First-principles data

Compound  Space group  System  Functional  Remark  Result  lab value
Au3Ag  Pmm2  P = 1.5 GPa  r2SCAN+SOC  -  density of states within about 0.2 eV of the Fermi level 0.323 states/eV per atom; mean Fermi velocity 10.30 10⁵ m/s  -
Ta8CuRuRh2  I4/mmm  -  r2SCAN  -  density of states within about 0.4 eV of the Fermi level 0.835 states/eV per atom  -
Zr4InC2S  P-6m2  -  SevenNet-0 (machine-learned potential)  -  energy of formation -1.03 eV/atom  -
MgCd2ZnSe4  Amm2  -  PET-OMat-S (machine-learned potential)  -  bulk modulus 46 GPa  -
Sr2MnO3  Immm  -  LDA  -  net moment 0.56 μB/atom  -
α-Li2O  -  +3% strain applied along the [001] axis  BEEF-vdW  -  volume 8.5 Å³/atom  unstrained Li2O (Fm-3m): volume 8.18 Å³/atom (diffraction)
Sc2Au3In2  R-3m  fixed Sc2Rh3In2 cell  HSE12s  -  calculated band gap 0.00 eV  -
Ti4Si3GeS4  I-42m  -  PBEsol  -  bulk modulus 142 GPa  -
Ba2Cd2Au4ZnCu  C222  fixed Ba2Cd2Au4ZnAg cell  PET-MAD-S 1.6 (machine-learned potential)  -  lowest optical phonon at the zone centre (negative if imaginary) 29.46 cm⁻¹  -
La2AgZn3  Cm  -  AM05  doubtful: it includes the strain energy of another functional's geometry  energy of formation -0.27 eV/atom  -
YIn2S3  P-3m1  -  PET-OMat-S (machine-learned potential)  -  volume 25.2 Å³/atom  -
Sn4As7N  R3  -  PET-OMat-S (machine-learned potential)  -  lowest optical phonon at the zone centre (negative if imaginary) 25.86 cm⁻¹  -
InGa3AlSb5  R3m  under biaxial strain of +1% in the (0001) plane  PET-OMat-S (machine-learned potential)  -  lowest optical phonon at the zone centre (negative if imaginary) 28.32 cm⁻¹  -
Mg2CdZnSe4  R3m  -  MACE-MPA-0 (machine-learned potential)  -  bulk modulus 63 GPa  -
B2 MoAl  -  -  TM  -  volume 15.0 Å³/atom  -
Sn2VS3Se3  P3m1  P = 1 GPa  rVV10  without LO-TO splitting  top optical phonon 322 cm-1  -